| compound | space group | system | functional | remark | computed energy band gap [eV] | lab value |
|---|---|---|---|---|---|---|
| OsRu3Te4Se4 | C2/m | -0.75% uniaxial strain along [100] | hybrid DFT (HSE06) | - | 0.7 | - |
| Hg3Mg2S4Se | Imm2 | - | DD-r²SCANH | - | 1.6 | - |
| W3Se2Te4 | P-6m2 | -1% biaxial strain in the (0001) plane | N12-SX | - | 0.8 | - |
| NaFr3BrCl3 | Amm2 | - | hybrid DFT (HSE06) | - | 4.9 | - |
| C20H18N4 | P-1 | - | HSE06+D3(BJ) | doubtful: the cell isn't fully relaxed | 2.9 | - |
| ZnAuAgSiSe4 | I-4 | - | WC | - | 0.0 | - |
| SrCaSTe | R3m | - | r²SCAN+rVV10 | - | 1.8 | - |
| AlSBr | R3m | - | HSE06+D3 | - | 3.6 | - |
| C8H16N2O8S2 | P-1 | -1.5% uniaxial strain along [001] | HISS | - | 5.4 | - |
| V2SiGe | Pmmm | - | DFT (r2SCAN) | - | 0.0 | - |
| In5CuNi2 | Imm2 | - | HSE03 | - | 0.0 | - |
| AgCaSb | Pnma | +1.5% biaxial strain in the (001) plane | r²SCAN+D4+SOC | doubtful: the gap is so narrow that the bands may be crossed or inverted | 0.1 | - |
| Ag2CdGeSe3Te | Cm | - | hybrid DFT (HSE06) | - | 0.8 | - |
| chalcopyrite CuGaS2 | I-42d | - | WC | - | 0.7 | band gap 2.4 eV (chalcopyrite) |
| C8H8N4O2 | P21/c | at 2 GPa | DD-RSH-CAM | - | 7.2 | - |
| K2AgF3 | P-3m1 | - | rSCAN | - | 2.6 | - |